Calculated properties

- PtNiAl2 intermetallic (space group Pmmm, orthorhombic), (110) facet, 6.4 Å slab: PBEsol (remark: doubtful) density of states within about 0.2 eV of the Fermi level 0.501 states/eV per atom
- tin sulfide SnS (space group Pnma, orthorhombic), (010) facet, 4.0 Å slab: PBE ionization energy 5.13 eV; vs measured: SnS (Pnma): ionisation energy 4.71 eV (single crystal, 300 K, XPS)
- In3GaSb3N (space group Pm, monoclinic): PBEsol density of states within about 0.4 eV of the Fermi level 0.199 states/eV per atom, energy of mixing from In3GaN4 and In3GaSb4 in the Pm structure 152.2 meV/atom
- hcp Zn: PBE volume 15.2 Å³ per atom; vs measured: volume 15.21 Å³/atom (diffraction)